Simulation summary

- ordered Al0.75In0.25 (space group I4/mmm, tetragonal): PBE+D3(BJ) DOS(EF) 0.438 states/eV per atom, mean magnitude of the group velocity on the Fermi surface 14.34 10⁵ m/s
- CsAgO (space group I4/mmm, tetragonal), (001) biaxial strain, ε = +2%: PET-MAD-S 1.6 (machine-learned potential) elastic strain energy 2.917 meV atom⁻¹, half-trace of the in-plane stress tensor (compression negative) 0.819 GPa
- TaSbS5 (space group I4mm, tetragonal): LDA D(E) averaged from about 0.2 eV below to about 0.2 eV above EF 0.445 states/eV per atom
- Ru2CoNiSi8 (space group Cm), +2% uniaxial strain along [010], other dimensions held: PBEsol ⟨dNN⟩ 2.325 Å, shortest center-to-vertex distance in the Si coordination polyhedron 2.265 Å, first-shell Si bond distance (max.) 2.871 Å
- β-brass (CuZn) (space group Pm-3m, cubic): MACE-MPA-0 (machine-learned potential) volume 13.0 Å^3/atom; vs measured: volume 12.77 Å³/atom (diffraction)
- Ag: EAM (force field) volume 17.1 Å^3/atom; vs measured: volume 17.06 Å³/atom (diffraction)
- InAuO (space group Cmme, orthorhombic), pressurized to 6 GPa: PBEsol D(E) averaged from about 0.2 eV below to about 0.2 eV above EF 0.122 states/eV per atom
- SrNiAlO4 (space group C2, monoclinic): PBE+U max. atomic spin moment ms 2.030 Bohr magnetons
- Rb3Sb2Cl9 (space group P321, trigonal), lattice fixed to that of Cs3Sb2Cl9: LDA calculated bandgap 2.06 eV
- NiPdGeSi (space group Pm, monoclinic), (100) biaxial strain, ε = -1%: PBEsol length of lattice vector a 5.504 Å, b-axis lattice constant 3.418 Å, lattice constant c 5.857 Å, crystal density 8.013 g cm⁻³, ⟨dNN⟩ 2.362 Å, shortest center-to-vertex distance in the Ni coordination polyhedron 2.363 Å
- CuAlO2 (space group R3m, rhombohedral), pressurized to 1.5 GPa: PBEsol volume 10.9 Å^3/atom; vs measured: CuAlO2 (R-3m) at ambient pressure: volume 10.04 Å³/atom (diffraction)
- GaTaCGe (space group R3m): PBE volume 17.3 Å^3/atom